Calculated properties

In experiments on LaScO3 (Pnma), the volume is 13.31 Å³/atom (diffraction). PBEsol predicts that perovskite lanthanum scandium oxide has a mean atomic volume of 13.1 Å^3/atom. Measurements on unstrained LiCl (Fm-3m) find a static permittivity of 11.05 (static). PBEsol predicts that rock-salt lithium chloride (+1% biaxial strain in the (001) plane) has a static εr of 12.5. PBE gives Ge3Si3N8 (Pm) (+1% uniaxial strain along [001]) a unit cell dimension a of 7.868 angstrom, a length of lattice vector b of 3.014 angstrom, a length of lattice vector c of 7.979 angstrom, a calculated density of 4.209 g/cm3, an average nearest-neighbor distance of 1.782 angstrom and a shortest center-to-vertex distance in the N coordination polyhedron of 1.748 angstrom. r2SCAN gives Ge2HfO6Ti (P4/mmm, no. 123) (on the lattice of Sn2HfTiO6) a computed bandgap of 1.36 eV. rev-vdW-DF2 gives hafnium(IV) telluride (P-3m1, no. 164) an electronic density of states near the Fermi level (within about 0.2 eV) of 0.227 states/eV per atom and a Fermi-surface average of vF of 4.203 10⁵ m/s. PBE predicts that a free-standing 2D crystal of tungsten(IV) telluride has a workfunction of 3.97 eV. In the lab, CdO (Fm-3m) shows a band gap of 0.84 eV (100 K, thermoreflectance). r2SCAN+D4 gives wurtzite cadmium monoxide (P63mc, no. 186) a computed bandgap of 0.15 eV. PBE predicts that 1T-tungsten(IV) sulfide has an electronic density of states near the Fermi level (within about 0.2 eV) of 0.397 states/eV per atom and a Fermi-surface average of vF of 4.341 10⁵ m/s.